Benchmark for SrBi2Ta2O9 (Aea2)

### Volume
| source | value | notes |
|---|---|---|
| measured | 13.74 Å³/atom | diffraction |
| r²SCAN | 13.94 Å³/atom | calculated |